DFT results

1. GaBe₂N₂Cl (P6̄m2, #187): DFT (PBE) (remark: without LO-TO splitting) maximum zone-center phonon frequency (no LO-TO splitting) 782 1/cm
2. MgS₂ (P6₃/mmc, #194): DFT (PBE) (remark: without LO-TO splitting) maximum zone-center phonon frequency (no LO-TO splitting) 493 1/cm
3. Al6N3AsP2 (P31m): PET-OMat-S (machine-learned potential) (remark: without LO-TO splitting) maximum zone-center phonon frequency (no LO-TO splitting) 639 1/cm
4. Ga₃InAs₂Sb₂ (Amm2, #38): DFT (PBE) (remark: without LO-TO splitting) maximum zone-center phonon frequency (no LO-TO splitting) 219 1/cm
5. 3R-MoSSe (R3m), +1% uniaxial strain along [11-20]: GFN1-xTB (tight binding) (remark: without LO-TO splitting) maximum zone-center phonon frequency (no LO-TO splitting) 362 1/cm [lab value: MoSSe (P3m1): highest zone-centre phonon = 442 cm⁻¹ (film, 1 layer, 10 K, Raman)]
6. beta-SrBr2 (Fm-3m): DFT (PBEsol) (remark: without LO-TO splitting) maximum zone-center phonon frequency (no LO-TO splitting) 113 1/cm
7. 4H-Ge, -1% biaxial strain in the (0001) plane: Tersoff (force field) (remark: without LO-TO splitting) maximum zone-center phonon frequency (no LO-TO splitting) 339 1/cm [lab value: unstrained Ge (diamond, Fd-3m): highest zone-centre phonon = 300.7 cm⁻¹ (single crystal, 298 K, Raman scattering)]
8. Pb₂Co₃Fe₃C₂ (P4̄m2, #115): PET-OMat-S (machine-learned potential) (remark: without LO-TO splitting) maximum zone-center phonon frequency (no LO-TO splitting) 647 1/cm